Gallium replacing cadmium in CdO in P4₂/mnm (substitution level 1/16) was studied in r²SCAN, where its lattice constant a equals 6.060 Å, its lattice constant c equals 3.627 Å, its mean distance from the doped site to its 4 nearest neighbours equals 1.877 Å and its change in volume per atom equals -1.934 %.
Gallium replacing zinc in Mg₃Zn₂CdO₆ in P31m (substitution level 1/6) was studied in r²SCAN, where its lattice constant a equals 5.755 Å, its lattice constant c equals 5.247 Å, its mean distance from the doped site to its 4 nearest neighbours equals 1.866 Å and its change in volume per atom equals 0.518 %.
Zinc replacing nickel (next to 3 Si) in Ni₇Si₄ in P-6m2 (substitution level 1/21) was studied in PBEsol, where its lattice constant a equals 3.839 Å, its lattice constant c equals 9.690 Å, its mean distance from the doped site to its 3 nearest neighbours equals 2.316 Å and its change in volume per atom equals 0.824 %.
MnFe₃B₂ in Fmm2 was studied in LDA, where its lattice constant a equals 4.027 Å, its lattice constant b equals 7.039 Å, its lattice constant c equals 6.964 Å, its density equals 8.213 g/cm³, its mean distance to the nearest neighbour equals 2.080 Å and its shortest distance between two atoms equals 2.014 Å.
Iodine replacing sulfur in ZrPtSSe₃ in P3m1 (substitution level 1/4) was studied in rev-vdW-DF2, where its lattice constant a equals 3.723 Å, its lattice constant c equals 11.47 Å, its mean distance from the doped site to its 3 nearest neighbours equals 2.730 Å and its change in volume per atom equals 3.292 %.
Antimony replacing tantalum (site 4 of 4) in Ta₂NbN₃ in P3 (x_Sb = 25%) was studied in PBEsol, where its lattice constant a equals 5.279 Å, its lattice constant c equals 5.998 Å, its mean distance from the doped site to its 6 nearest neighbours equals 2.353 Å and its change in volume per atom equals 7.347 %.
Within PBE, MgCuSn in F-43m is found to have a lattice constant a of 6.248 Å, a density of 5.627 g/cm³, a mean distance to the nearest neighbour of 2.705 Å and a shortest distance between two atoms of 2.705 Å. In the lab, it shows a = 6.224 Å (diffraction).
Within PBEsol, F substituting for O in RuO2 in P42/mnm (6.25% F) is found to have a lattice constant a of 4.481 Å, a lattice constant c of 3.104 Å, a mean distance from the doped site to its 3 nearest neighbours of 2.079 Å and a change in volume per atom of 0.932 %.
Within PBE, a free-standing 2D crystal of GaTe is found to have a lattice constant a of 4.127 Å, a mean distance to the nearest neighbour of 2.589 Å, a height between the outermost atoms of 5.026 Å and a mean distance from Te to its 3 nearest neighbours of 2.703 Å.
Within PBEsol, scandium replacing strontium (site 1 of 2) in BaSr₃F₈ in C2/m (x_Sc = 11.1%) is found to have a lattice constant a of 13.70 Å, a lattice constant b of 4.106 Å, a lattice constant c of 7.112 Å, a mean distance from the doped site to its 8 nearest neighbours of 2.342 Å and a change in volume per atom of -2.412 %.
Within r²SCAN, YScInN3 in C2/m is found to have a lattice constant a of 10.39 Å, a lattice constant b of 4.736 Å, a lattice constant c of 6.671 Å, a density of 6.200 g/cm³, a mean distance to the nearest neighbour of 2.286 Å and a β of the conventional cell of 108.5 °.
Within PBE, CrB-type VB is found to have a lattice constant a of 3.054 Å, a lattice constant b of 8.050 Å, a lattice constant c of 2.971 Å, a density of 5.615 g/cm³, a mean distance to the nearest neighbour of 2.015 Å and a shortest distance between two atoms of 1.791 Å. When it is measured, a = 3.062, b = 8.05, c = 2.973 Å (295 K, diffraction, on the paper's own axes) and the density is 5.6 g/cm³ (orthorhombic, theoretical density).
Within PBE+D3(BJ), bismuth replacing selenium in TaSe₂ in P6₃/mmc (substitution level 1/16) is found to have a lattice constant a of 3.392 Å, a lattice constant c of 12.97 Å, a mean distance from the doped site to its 3 nearest neighbours of 3.062 Å and a change in volume per atom of 0.435 %.
Zr substituting for Hf in a sheet of HfNCl (1 in 8) was studied in PBE, where its lattice constant a equals 3.593 Å, its height between the outermost atoms equals 6.232 Å, its mean distance from the doped site to its 4 nearest neighbours equals 2.146 Å and its change in area per atom equals 0.277 %.
Within PBE+D3(BJ), Br substituting for Se (site 4 of 4) in SnSSe in Cm (1 in 8) is found to have a lattice constant a of 24.67 Å, a lattice constant b of 3.758 Å, a lattice constant c of 6.526 Å, a mean distance from the doped site to its 3 nearest neighbours of 2.883 Å and a change in volume per atom of 1.726 %.
Within PBE, selenium replacing sulfur in galena (PbS) in Fm-3m (substitution level 1/16) is found to have a lattice constant a of 6.023 Å, a mean distance from the doped site to its 6 nearest neighbours of 3.057 Å and a change in volume per atom of 0.676 %.